Calculated properties

According to DFT-PBE, CsRbFCl [P4mm] has a G_H of 5.75 GPa, a Young's modulus E in the Hill approximation of 15.10 GPa, an elastic constant C11 of 25.93 GPa, an elastic constant C12 of 12.07 GPa and an elastic constant C13 of 8.54 GPa.
At the rigid-ion Morse (force field) level, Zn₄GeSiO₈ [I4̄] shows a G_H of 41.32 GPa, a Young's modulus E in the Hill approximation of 112.6 GPa, an elastic constant C11 of 158.1 GPa, an elastic constant C12 of 109.5 GPa, an elastic constant C13 of 132.6 GPa and an elastic constant C33 of 196.3 GPa.
At the PET-OMAD-S (machine-learned potential) level, Pb₁₀S₉Se [C2/m] shows a G_H of 24.95 GPa, a Young's modulus E in the Hill approximation of 64.68 GPa, a Poisson's ratio (Hill) of 0.296, a speed of sound (longitudinal, polycrystalline) of 3.326 km/s, a S-wave velocity of the polycrystalline material of 1.790 km/s and an elastic Debye temperature θ_D of 200.8 K.
According to PET-OMat-S (machine-learned potential), Ti₃WNi₂Al₆ [P2/m] has a G_H of 58.33 GPa and a Young's modulus E in the Hill approximation of 152.9 GPa.
At the DFT-r2SCAN level, CaCdGeP₂ [P6₃mc] shows a G_H of 29.56 GPa, a Young's modulus E in the Hill approximation of 75.35 GPa, an elastic constant C11 of 103.0 GPa, an elastic constant C12 of 32.77 GPa and an elastic constant C13 of 34.77 GPa.
According to PET-OMat-S (machine-learned potential), LuTbFe₄ [F4̄3m] has a G_H of 43.79 GPa, a Young's modulus E in the Hill approximation of 109.7 GPa, an elastic constant C11 of 128.2 GPa, an elastic constant C12 of 46.75 GPa, an elastic constant C44 of 45.97 GPa and a Poisson's ratio (Hill) of 0.253.
According to Stillinger-Weber (force field), Zn₅Se₂Te₃ [R3m] has a G_H of 30.22 GPa, a Young's modulus E in the Hill approximation of 79.72 GPa, an elastic constant C11 of 123.4 GPa, an elastic constant C12 of 57.87 GPa, an elastic constant C13 of 47.07 GPa and an elastic constant C33 of 112.2 GPa.
At the MACE-MPA-0 (machine-learned potential) level, HfW₂N₃ [P3̄m1] (remark: doubtful: it relaxed to a cell whose proportions differ from the given one's by over 8%) shows a G_H of 33.22 GPa, a Young's modulus E in the Hill approximation of 94.81 GPa, an elastic constant C11 of 327.1 GPa, an elastic constant C12 of 282.1 GPa, an elastic constant C13 of 146.1 GPa and an elastic constant C33 of 241.2 GPa.
At the SevenNet-l3i5 (machine-learned potential) level, GaNi3 [Pm-3m] shows a G_H of 67.57 GPa, a Young's modulus E in the Hill approximation of 181.0 GPa, an elastic constant C11 of 241.0 GPa, an elastic constant C12 of 160.9 GPa, an elastic constant C44 of 95.93 GPa and a Poisson's ratio (Hill) of 0.339. Experiment gives GaNi3 (Pm-3m) a C11 of 191.1 GPa (rectangular parallelepiped resonance), a C12 of 123.2 GPa (rectangular parallelepiped resonance) and a C44 of 107.5 GPa (rectangular parallelepiped resonance).
At the DFT-PBE level, magnesium germanium nitride (MgGeN₂) [P3m1] shows a G_H of 69.71 GPa, a Young's modulus E in the Hill approximation of 176.8 GPa, an elastic constant C11 of 234.7 GPa, an elastic constant C12 of 88.47 GPa, an elastic constant C13 of 58.95 GPa and an elastic constant C33 of 262.8 GPa.
According to MACE-MPA-0 (machine-learned potential), NiAg₂ [Immm] has a G_H of 33.74 GPa, a Young's modulus E in the Hill approximation of 91.49 GPa, a Poisson's ratio (Hill) of 0.356, a speed of sound (longitudinal, polycrystalline) of 3.933 km/s, a S-wave velocity of the polycrystalline material of 1.860 km/s and an elastic Debye temperature θ_D of 249.5 K.
At the DFT-r2SCAN level, antifluorite magnesium germanide [Fm3̄m] shows a G_H of 49.58 GPa, a Young's modulus E in the Hill approximation of 114.7 GPa, an elastic constant C11 of 124.2 GPa, an elastic constant C12 of 21.50 GPa and an elastic constant C44 of 48.43 GPa. Experiment gives Mg2Ge (Fm-3m) a shear modulus of 46.8 GPa (Voigt average from measured stiffnesses), a C11 of 117.9 GPa (sound velocities), a C12 of 23 GPa and a C44 of 46.5 GPa.
At the MACE-MPA-0 (machine-learned potential) level, Hf₂GeSiO₈ [I4̄] shows a G_H of 96.48 GPa, a Young's modulus E in the Hill approximation of 253.0 GPa, an elastic constant C11 of 411.2 GPa, an elastic constant C12 of 168.2 GPa, an elastic constant C13 of 140.2 GPa and an elastic constant C33 of 312.1 GPa.
At the SevenNet-0 (machine-learned potential) level, LuGaO3 [C2/m] shows a G_H of 54.46 GPa and a Young's modulus E in the Hill approximation of 143.7 GPa.
According to PET-OMat-S (machine-learned potential), Ga2ScN3 [P63mc] has a G_H of 70.01 GPa, a Young's modulus E in the Hill approximation of 181.6 GPa, an elastic constant C11 of 263.7 GPa, an elastic constant C12 of 99.71 GPa, an elastic constant C13 of 85.11 GPa and an elastic constant C33 of 273.4 GPa.
At the DFT-PBE level, In₂GaAlSe₆ [R3] shows a G_H of 19.53 GPa, a Young's modulus E in the Hill approximation of 52.95 GPa, an elastic constant C11 of 98.91 GPa, an elastic constant C12 of 55.07 GPa, an elastic constant C13 of 36.48 GPa and an elastic constant C33 of 97.85 GPa.
According to PET-MAD-S 1.6 (machine-learned potential), W₃MoGeSi₇ [Pmm2] has a G_H of 170.6 GPa, a Young's modulus E in the Hill approximation of 396.2 GPa, a Poisson's ratio (Hill) of 0.161, a speed of sound (longitudinal, polycrystalline) of 6.713 km/s, a S-wave velocity of the polycrystalline material of 4.266 km/s and an elastic Debye temperature θ_D of 586.1 K.
According to PET-OMat-S (machine-learned potential), yttrium monoselenide (YSe) [Fm3̄m] (same cell size and shape as YS) has a G_H of 29.12 GPa, a Young's modulus E in the Hill approximation of 81.38 GPa, an elastic constant C11 of 322.3 GPa, an elastic constant C12 of 36.94 GPa and an elastic constant C44 of 0.52 GPa.
According to PET-OMat-S (machine-learned potential), Ta₂WOs [Fm3̄m] has a G_H of 126.2 GPa, a Young's modulus E in the Hill approximation of 327.0 GPa, an elastic constant C11 of 460.2 GPa, an elastic constant C12 of 169.0 GPa, an elastic constant C44 of 114.8 GPa and a Poisson's ratio (Hill) of 0.295.
At the DFT (LDA) level, orthorhombic GeS [Pnma] shows a G_H of 32.86 GPa, a Young's modulus E in the Hill approximation of 79.43 GPa and a Poisson's ratio (Hill) of 0.209.
At the DFT-PBE level, Nb₅C₂N₃ [R3̄m] shows a G_H of 147.7 GPa, a Young's modulus E in the Hill approximation of 379.6 GPa, an elastic constant C11 of 497.0 GPa, an elastic constant C12 of 190.1 GPa, an elastic constant C13 of 207.9 GPa and an elastic constant C33 of 440.8 GPa.
According to GFN1-xTB (tight binding), anatase titanium dioxide has a G_H of 41.19 GPa, a Young's modulus E in the Hill approximation of 111.4 GPa and a structural energy difference relative to the C2/m form of 76.73 meV/atom. As measured, TiO2 (rutile, P42/mnm) has a shear modulus of 113.1 GPa. As measured, TiO2 (tetragonal) has a Young's modulus of 280 GPa.
According to SevenNet-0 (machine-learned potential), MgCd₃Se₂Te₂ [P3m1] has a G_H of 10.55 GPa, a Young's modulus E in the Hill approximation of 28.94 GPa, an elastic constant C11 of 50.50 GPa, an elastic constant C12 of 31.61 GPa, an elastic constant C13 of 28.62 GPa and an elastic constant C33 of 59.31 GPa.
At the GFN1-xTB (tight binding) level, IrCo₃Si₄ [R3] shows a G_H of 62.48 GPa, a Young's modulus E in the Hill approximation of 167.2 GPa, an elastic constant C11 of 260.6 GPa, an elastic constant C12 of 138.7 GPa, an elastic constant C13 of 129.4 GPa and an elastic constant C33 of 238.0 GPa.
At the Stillinger-Weber (force field) level, Zn₂SeTe [P3m1] shows a G_H of 32.72 GPa, a Young's modulus E in the Hill approximation of 86.14 GPa, an elastic constant C11 of 132.3 GPa, an elastic constant C12 of 63.27 GPa, an elastic constant C13 of 49.14 GPa and an elastic constant C33 of 118.8 GPa.
According to MACE-MPA-0 (machine-learned potential), NbSi₂C₃ [P3m1] has a G_H of 76.80 GPa, a Young's modulus E in the Hill approximation of 199.4 GPa, an elastic constant C11 of 288.3 GPa, an elastic constant C12 of 111.7 GPa, an elastic constant C13 of 100.6 GPa and an elastic constant C33 of 281.1 GPa.
According to DFT-PBE, RuGe [Pm-3m] has a G_H of 71.63 GPa, a Young's modulus E in the Hill approximation of 193.1 GPa, an elastic constant C11 of 393.3 GPa, an elastic constant C12 of 121.1 GPa, an elastic constant C44 of 45.21 GPa and a Poisson's ratio (Hill) of 0.348.
According to SevenNet-l3i5 (machine-learned potential), HgZnSeTe [P3m1] has a G_H of 12.66 GPa, a Young's modulus E in the Hill approximation of 34.21 GPa, an elastic constant C11 of 51.62 GPa, an elastic constant C12 of 31.64 GPa, an elastic constant C13 of 26.34 GPa and an elastic constant C33 of 73.96 GPa.
According to MACE-MPA-0 (machine-learned potential), Y₄Pd₄AlBi [P4/m] has a G_H of 23.84 GPa, a Young's modulus E in the Hill approximation of 64.79 GPa, an elastic constant C11 of 104.9 GPa, an elastic constant C12 of 53.57 GPa, an elastic constant C13 of 69.83 GPa and an elastic constant C33 of 91.65 GPa.
At the MACE-MPA-0 (machine-learned potential) level, MnFe₂ [P3̄m1] shows a G_H of 78.39 GPa, a Young's modulus E in the Hill approximation of 191.3 GPa, an elastic constant C11 of 275.7 GPa, an elastic constant C12 of 50.95 GPa, an elastic constant C13 of 14.29 GPa and an elastic constant C33 of 315.3 GPa.
According to PET-OMat-S+D3(BJ) (machine-learned potential), Al₂PAs [R3m] has a G_H of 42.86 GPa, a Young's modulus E in the Hill approximation of 109.2 GPa, an elastic constant C11 of 146.5 GPa, an elastic constant C12 of 52.21 GPa, an elastic constant C13 of 42.45 GPa and an elastic constant C33 of 157.4 GPa.
At the PET-OMat-S (machine-learned potential) level, B2NP [P3m1] shows a G_H of 179.3 GPa, a Young's modulus E in the Hill approximation of 418.4 GPa, an elastic constant C11 of 424.3 GPa, an elastic constant C12 of 75.97 GPa, an elastic constant C13 of 75.18 GPa and an elastic constant C33 of 603.0 GPa.